Computed values

compound & symmetry & case & functional & remark & result & experimental value \\
\hline
LiPt & Pmmn, no. 59 & at the lattice parameters of PtPd & WC & - & density of states within about 0.2 eV of the Fermi energy 0.613 states/eV per atom; Fermi-surface average of v$_F$ 4.056 10⁵ m/s & - \\
CB$_4$Cl$_6$O & R3m, no. 160 & at p = 1 GPa & HSE06+D3 & doubtful & average electron effective mass 2.00 mₑ & - \\
Ni$_4$Zr$_2$HfGe$_4$ & Immm, no. 71 & -0.5% [100] uniaxial strain & PBEsol+DMFT & - & long-time d-shell moment in the paramagnet (maximum over sites) 0.055 Bohr magnetons; maximum instantaneous local moment of a d shell 1.001 Bohr magnetons; quasiparticle mass renormalization 1.199 & - \\
wilkmanite (Ni$_3$Se$_4$) & C2/m, no. 12 & - & DFT (LDA) & - & average volume per atom 15.5 Å³ per atom & volume 16.79 Å³/atom (diffraction) \\
Sr2LaNbO6 & C2/m & - & DFT-r2SCAN & - & hole effective mass (harmonic mean over directions) 3.194 mₑ & - \\
CsScMnBr6 & P312 & - & PBEsol+DMFT & - & calculated band gap 2.86 eV & - \\
Ni$_7$Rh & Fm$\bar{3}$m, no. 225 & -0.8% biaxial strain parallel to (001) & DFT-PBEsol & - & average volume per atom 10.8 Å³ per atom & - \\
ZnSrGe$_2$O$_6$ & R$\bar{3}$, no. 148 & - & DD-r2SCANH & - & calculated band gap 6.49 eV & - \\
Ru4Cu & Immm & +1.2% biaxial strain in the (001) plane & PET-OMat-S (machine-learned potential) & - & average volume per atom 13.7 Å³ per atom & - \\
Sc$_3$Ra$_2$BaSi$_3$H$_3$ & R3, no. 146 & - & DFT-PBEsol & doubtful: it relaxed to a cell whose proportions differ from the given one's by over 8% & ΔH$_f$ -0.42 eV atom⁻¹ & - \\
AgLaSrSTe$_2$ & Cmcm, no. 63 & - & DFT-PBEsol & - & ΔH$_f$ -1.40 eV atom⁻¹ & - \\
C$_{22}$H$_{18}$O$_2$ & P$\bar{1}$, no. 2 & at p = 4 GPa & r2SCAN+D3(BJ) & doubtful: the cell isn't fully relaxed & average volume per atom 7.6 Å³ per atom & C22H18O2 (P-1) at ambient pressure: volume 9.35 Å³/atom (100 K, diffraction) \\